DFT results

Calculations on O2S [Ama2, #40] with HSE12 yield a theoretical bandgap energy of 6.38 eV.
Calculations on CF5NS2 [P-1, #2] (at 3 GPa) with rVV10 yield a theoretical Eg^dir of 2.577 eV.
With r²SCAN, we obtain for Ti2FeCoAl8 [I4/mmm] a lowest optical phonon frequency at Γ (imaginary shown as negative) of 129.7 1/cm.
Calculations on B2 MnNi (+3% uniaxial strain along [001]) with GGA-PBEsol yield a V/N of 11.8 A^3/atom. Measurements on unstrained MnNi (Pm-3m) find a volume of 13.23 Å³/atom (diffraction).
With GGA-PBEsol, we obtain for LuMgNO [P4/mmm, #123] (+3% biaxial strain in the (110) plane, other dimensions held) (remark: doubtful) a direction-averaged optical dielectric constant of 7.075 and a directionally averaged long-wavelength refractive index of 2.660.
Calculations on intermetallic Nb3W2 [R-3m, #166] with GGA-PBEsol (remark: without LO-TO splitting) yield an ω_max(Γ) of 241 1/cm.
Calculations on LuNbS4 (lutetium niobium sulfide) [P2/c, #13] with HSE yield a lowest optical phonon frequency at Γ (imaginary shown as negative) of 65.21 1/cm.
With GGA-PBEsol, we obtain for NaSbSe2 [R-3m, #166] (-0.75% biaxial strain in the (11-20) plane) a theoretical bandgap energy of 0.54 eV. When unstrained NaSbSe2 (Fm-3m) is measured, the band gap is 1.3 eV (298 K, approximate).
With GGA-PBEsol, we obtain for Pb4Cd2S3Se3 [C2/m] (remark: doubtful: the gap is so narrow that the bands may be inverted) a CBM effective mass of 0.17 mₑ.
Calculations on intermetallic TiCoAl [I4mm, #107] with r²SCAN yield a DOS within ~0.2 eV of EF of 0.922 states/eV per atom, a ⟨vF⟩ of 2.217 10⁵ m/s, a Drude plasma energy ħω_p averaged over directions of 3.391 eV, a ħω_p,ab of 3.293 eV, a c-axis Drude plasma frequency of 3.579 eV and a ρ0λ averaged over transport directions of 13.02 10⁻¹⁶ Ω m².
Calculations on Pd3Si [Pm-3m] with MACE-MPA-0 (machine-learned potential) yield a V/N of 14.6 A^3/atom.
With r2SCAN+rVV10, we obtain for I2O2Sn3 [C2/m, #12] (remark: without LO-TO splitting) an ω_max(Γ) of 451 1/cm.